Simulation summary

KSrAs (P4/nmm), on the lattice of KSrSb
functional: LAK
lowest photon energy hν with α ≥ 10 μm⁻¹: 2.098 eV
optical reflectance for 589 nm light: 26.58 %
real refractive index (589 nm): 3.045
extinction coefficient k at 589 nm: 0.477
real refractive index (193 nm): 0.933
extinction coefficient k at 193 nm: 0.802

GaAl₂N₃ (Imm2)
functional: B3LYP
lowest photon energy hν with α ≥ 10 μm⁻¹: 5.856 eV
optical reflectance for 589 nm light: 11.95 %
real refractive index (589 nm): 2.057
extinction coefficient k at 589 nm: 0.000
real refractive index (193 nm): 2.526
extinction coefficient k at 193 nm: 0.224
lab value: GaAl2N3 (alloy, P63mc): refractive index = 2.176 (film, in the basal plane, prism coupling at 632.8 nm)

SrAu₂GeS₄ (I222)
functional: PBEsol
lowest photon energy hν with α ≥ 10 μm⁻¹: 2.228 eV
optical reflectance for 589 nm light: 31.61 %
real refractive index (589 nm): 3.552
extinction coefficient k at 589 nm: 0.230
real refractive index (193 nm): 2.034
extinction coefficient k at 193 nm: 1.992

GeCl₃ (R3̄), at 1 GPa
functional: PBEsol0
lowest photon energy hν with α ≥ 10 μm⁻¹: 5.596 eV
extinction coefficient k at 589 nm: 0.000

GaAlS3 (Cmc21)
functional: rev-vdW-DF2
lowest photon energy hν with α ≥ 10 μm⁻¹: 3.421 eV
optical reflectance for 589 nm light: 23.32 %
real refractive index (589 nm): 2.868
extinction coefficient k at 589 nm: 0.000
real refractive index (193 nm): 2.675
extinction coefficient k at 193 nm: 2.116

thortveitite-type Mg₂As₂O₇ (C2/m)
functional: TPSS
lowest photon energy hν with α ≥ 10 μm⁻¹: 4.964 eV
optical reflectance for 589 nm light: 8.684 %
real refractive index (589 nm): 1.836
extinction coefficient k at 589 nm: 0.000
real refractive index (193 nm): 1.962
extinction coefficient k at 193 nm: 0.494

Cs₆TaNbPo₈ (P4̄3m)
functional: r²SCAN
lowest photon energy hν with α ≥ 10 μm⁻¹: 1.853 eV
optical reflectance for 589 nm light: 23.59 %
real refractive index (589 nm): 2.715
extinction coefficient k at 589 nm: 0.643
real refractive index (193 nm): 1.459
extinction coefficient k at 193 nm: 1.176

Mg₂CuGaSe₄ (I4̄), at 6 GPa
functional: DD-r²SCANH
lowest photon energy hν with α ≥ 10 μm⁻¹: 3.680 eV
optical reflectance for 589 nm light: 17.52 %
real refractive index (589 nm): 2.440
extinction coefficient k at 589 nm: 0.000
real refractive index (193 nm): 2.609
extinction coefficient k at 193 nm: 1.258

Cs3InF6 (I4/mmm), on the lattice of Cs3TlF6
functional: HSE06
lowest photon energy hν with α ≥ 10 μm⁻¹: 8.100 eV
optical reflectance for 589 nm light: 3.372 %
real refractive index (589 nm): 1.450
extinction coefficient k at 589 nm: 0.000
real refractive index (193 nm): 1.564
extinction coefficient k at 193 nm: 0.000

MgSc₂SnO₆ (P3̄m1)
functional: r²SCAN+D3(BJ)
lowest photon energy hν with α ≥ 10 μm⁻¹: 4.084 eV
optical reflectance for 589 nm light: 12.14 %
real refractive index (589 nm): 2.068
extinction coefficient k at 589 nm: 0.046
real refractive index (193 nm): 2.386
extinction coefficient k at 193 nm: 0.801

CsYbF₃ (Pm3̄m)
functional: HLE17
lowest photon energy hν with α ≥ 10 μm⁻¹: 10.36 eV
optical reflectance for 589 nm light: 3.772 %
real refractive index (589 nm): 1.482
extinction coefficient k at 589 nm: 0.000
real refractive index (193 nm): 1.565
extinction coefficient k at 193 nm: 0.000

Be2Zn2STe3 (Pmm2), at 0.5 GPa
functional: PBEsol
lowest photon energy hν with α ≥ 10 μm⁻¹: 2.822 eV
optical reflectance for 589 nm light: 28.23 %
real refractive index (589 nm): 3.265
extinction coefficient k at 589 nm: 0.075
real refractive index (193 nm): 1.654
extinction coefficient k at 193 nm: 2.686

AlAsSiS (P3m1), +1% biaxial strain in the (0001) plane, other dimensions held
functional: r²SCAN+D3(BJ)
lowest photon energy hν with α ≥ 10 μm⁻¹: 2.821 eV
optical reflectance for 589 nm light: 26.87 %
real refractive index (589 nm): 3.153
extinction coefficient k at 589 nm: 0.003
real refractive index (193 nm): 2.559
extinction coefficient k at 193 nm: 2.121

wurtzite-derived Mg₂PN₃, +0.75% uniaxial strain along [001]
functional: N12
lowest photon energy hν with α ≥ 10 μm⁻¹: 5.221 eV
optical reflectance for 589 nm light: 12.71 %
real refractive index (589 nm): 2.108
extinction coefficient k at 589 nm: 0.000
real refractive index (193 nm): 2.706
extinction coefficient k at 193 nm: 0.945

BaHfSb₂O₈ (P3̄m1)
functional: DD-RSH-CAM
lowest photon energy hν with α ≥ 10 μm⁻¹: 6.939 eV
optical reflectance for 589 nm light: 6.459 %
real refractive index (589 nm): 1.681
extinction coefficient k at 589 nm: 0.000
real refractive index (193 nm): 1.977
extinction coefficient k at 193 nm: 0.045

Pb₅ZnS₃Te₃ (P3m1)
functional: r²SCAN
lowest photon energy hν with α ≥ 10 μm⁻¹: 1.702 eV
optical reflectance for 589 nm light: 49.88 %
real refractive index (589 nm): 5.380
extinction coefficient k at 589 nm: 1.494
real refractive index (193 nm): 1.173
extinction coefficient k at 193 nm: 1.805